{"compound": "Ag2InSn", "space_group": "Cmmm", "method": "PW91", "Fermi-surface average of vF [10⁵ m/s]": 11.00}
{"compound": "selenium", "space_group": "P3121", "system": "biaxial ε∥ = +3%, (0001) plane", "method": "PBE+D3(BJ)", "remark": "without LO-TO splitting", "highest-frequency Γ mode without LO–TO splitting [cm⁻¹]": 209, "measured": "unstrained Se (P3221): highest zone-centre phonon = 237 cm⁻¹ (Raman-active A1 mode)"}
{"compound": "MoRu3", "space_group": "Pm-3m", "method": "MACE-MPA-0 (machine-learned potential)", "shear modulus (VRH average) [GPa]": 167.5, "E_VRH [GPa]": 421.5, "c11 [GPa]": 456.7, "c12 [GPa]": 207.8, "c44 [GPa]": 204.3, "VRH Poisson's ratio": 0.258}
{"compound": "Fe2CoPdNi4", "space_group": "Pmmm", "method": "EAM (force field)", "shear modulus (VRH average) [GPa]": 55.03, "E_VRH [GPa]": 147.2, "VRH Poisson's ratio": 0.337, "longitudinal wave speed cL in a polycrystal [km/s]": 4.968, "S-wave velocity of the polycrystalline material [km/s]": 2.462, "elastic Debye temperature θD [K]": 362.4}
{"compound": "ZrO2", "space_group": "Fm-3m", "system": "at 16 GPa", "method": "PBE", "volume [Å3/atom]": 10.5, "measured": "ZrO2 (Fm-3m) at ambient pressure: volume = 10.99 Å³/atom (diffraction)"}
{"compound": "TiSiC2", "space_group": "P63mc", "method": "MACE-MPA-0 (machine-learned potential)", "c44 [GPa]": 54.03, "VRH Poisson's ratio": 0.309, "longitudinal wave speed cL in a polycrystal [km/s]": 8.697, "S-wave velocity of the polycrystalline material [km/s]": 4.575, "elastic Debye temperature θD [K]": 667.4}
{"compound": "rutile MoO2", "space_group": "P42/mnm", "method": "LDA", "remark": "doubtful: it includes the strain energy of another functional's geometry", "total energy with respect to the Fd-3m structure [meV atom⁻¹]": -150.6}
{"compound": "SnPtS4", "system": "2D sheet, +2% uniaxial strain along the shortest lattice vector", "method": "HSE06", "calculated direct gap Eg,dir [eV]": 2.615}
{"compound": "molybdenum trichloride", "system": "2D sheet, both in-plane lattice constants changed by +2.4%", "method": "HSE06@PBE", "net magnetization [Bohr magnetons per atom]": 0.00}
{"compound": "GeSi3O8", "space_group": "P321", "system": "P321 order with 12% unlike pairs", "method": "MACE-MPA-0+D3(BJ) (machine-learned potential)", "energy difference ΔE with respect to the P3 ordered configuration [meV atom⁻¹]": -2.665}
{"compound": "KNaZn2F6", "space_group": "Fm-3m", "system": "uniaxial strain ε = +1.5% along [001]", "method": "PBE", "volume [Å3/atom]": 13.8}
{"compound": "CaZn2Sb2", "space_group": "P-3m1", "system": "at 1 gigapascals", "method": "PBEsol", "volume [Å3/atom]": 24.3, "measured": "CaZn2Sb2 (P-3m1) at ambient pressure: volume = 25.50 Å³/atom (diffraction)"}
{"compound": "manganese(II) sulfide", "space_group": "P63/mmc", "system": "+3.38% shear, axes [1-100] and [0001]", "method": "PBE", "average nearest-neighbor distance [angstrom]": 2.497, "minimum first-shell distance around Mn [angstrom]": 2.493, "d_max from Mn to its first coordination shell [angstrom]": 2.574}
{"compound": "β-tellurium trioxide", "system": "biaxial ε∥ = -4.5%, (0001) plane", "method": "r2SCAN", "calculated direct gap Eg,dir [eV]": 1.806}
{"compound": "InB4N3As2", "space_group": "Cm", "method": "r2SCAN+D3(BJ)", "crystallographic density Dx [g/cm^3]": 4.188, "average nearest-neighbor distance [angstrom]": 1.614, "length of lattice vector a [angstrom]": 8.218, "cell parameter along the b axis [angstrom]": 6.890, "c lattice constant [angstrom]": 5.120, "conventional unit cell angle β [degrees]": 106.8}
{"compound": "trimanganese silicide", "space_group": "Pm-3m", "method": "PET-OMat-S (machine-learned potential)", "remark": "without LO-TO splitting", "highest-frequency Γ mode without LO–TO splitting [cm⁻¹]": 359}
{"compound": "strontium hafnium selenide", "space_group": "Pm-3m", "method": "MACE-MPA-0 (machine-learned potential)", "volume [Å3/atom]": 28.0}
{"compound": "PbFCl-type lanthanum oxychloride", "method": "HSE06@PBE", "calculated band gap Eg [eV]": 6.39}
{"compound": "hcp Zn", "space_group": "P63/mmc", "system": "at 10 GPa", "method": "PBE", "remark": "doubtful", "Fermi-surface average of vF [10⁵ m/s]": 14.26}
{"compound": "Cu", "space_group": "Im-3m", "method": "PET-MAD-S 1.6 (machine-learned potential)", "volume [Å3/atom]": 11.5, "measured": "Cu (Fm-3m): volume = 11.81 Å³/atom (diffraction)"}
{"compound": "Mg4Ag3Au", "space_group": "Im-3m", "system": "-2.25% biaxial strain parallel to (001), zero out-of-plane strain", "method": "vdW-DF", "density of electronic states g(E) within roughly 0.2 eV on either side of the Fermi level [states/eV per atom]": 0.281}
{"compound": "mercury(II) chloride", "space_group": "R-3m", "method": "vdW-DF-C09", "B0 [GPa]": 29}
{"compound": "B2 MgSc", "space_group": "Pm-3m", "method": "MACE-MPA-0 (machine-learned potential)", "volume [Å3/atom]": 23.2}
{"compound": "Cr2HfZrN4", "space_group": "Cmmm", "system": "biaxial ε∥ = -1.5%, (001) plane", "method": "PBE", "density of electronic states g(E) within roughly 0.2 eV on either side of the Fermi level [states/eV per atom]": 0.353, "spin polarization near the Fermi level [%]": 15.86, "max. atomic spin moment ms [μB]": 2.699, "ΔE vs. the undeformed cell [meV atom⁻¹]": 8.191, "avg. in-plane stress (+ = tension) [GPa]": -8.119}